DFT results

Formula & Symmetry & System & Functional & Remark & Result & experimental value \\
\hline
AgNCO & P21/m & - & r2SCAN+D3(BJ) & doubtful & cell parameter a 3.693 Å & a = 5.474, b = 6.378, c = 3.417 Å (neutron powder diffraction, on the paper's own axes) \\
ZrInSeS & R3m & Nb substituting for Zr, 1 in 7 & PBEsol & - & substitution energy E_sub 1.5 eV & - \\
PdNi2Si3 & P4mm & Sn atom occupying a Si lattice site (site 1 of 6), on 1 of 24 sublattice sites & PBEsol & - & D(E) averaged from about 0.4 eV below to about 0.4 eV above E_F 0.308 states/eV per atom & - \\
PtMn & P4/mmm & Ru atom occupying a Mn lattice site, on 1 of 16 sublattice sites & PBEsol & - & substitution energy E_sub 1.1 eV & - \\
NbPt & - & (100) film, about 9 Å thick, with Ti for the outermost Nb & LDA (VWN) & - & D(E) averaged from about 0.2 eV below to about 0.2 eV above E_F 1.359 states/eV per atom & - \\
RhNiCuZn & F-43m & (110) surface, 6.1 Å film & r2SCAN & - & average nearest-neighbor distance 2.464 Å; film thickness t from the outermost nuclear positions 4.260 Å; minimum atomic pair distance r_min 2.404 Å & - \\
TlCuMnSe2 & I-4m2 & - & r2SCAN & not the ground state & cell parameter a 4.065 Å; c-axis lattice parameter 14.03 Å & - \\
ScRhAs & Pnma & (001) surface, 7.5 Å film & r2SCAN & - & D(E) averaged from about 0.2 eV below to about 0.2 eV above E_F 0.648 states/eV per atom & - \\
Hf9TiIn2 & P4/mmm & neutral H interstitial, 24-atom supercell & mBEEF & - & D(E) averaged from about 0.4 eV below to about 0.4 eV above E_F 0.978 states/eV per atom & - \\
Mg2LaTaN4 & Pmn21 & P atom occupying a N lattice site (site 1 of 3), on 1 of 16 sublattice sites & HSE06 & - & calculated maximum bandgap in the neighbourhood of the Fermi energy 3.324 eV; calculated energy gap between occupied and unoccupied states 3.324 eV & - \\
ZrCl (zirconium monochloride) & - & neutral Cl vacancy in a sheet, zirconium-rich, 36 atoms/cell & SevenNet-l3i5 (machine-learned potential) & - & energy of formation 0.4 eV & - \\
Hf2Si (dihafnium silicide) & I4/mcm & Rh atom occupying a Si lattice site, on 1 of 8 sublattice sites & PET-OMat-S (machine-learned potential) & - & substitution energy E_sub 0.8 eV & - \\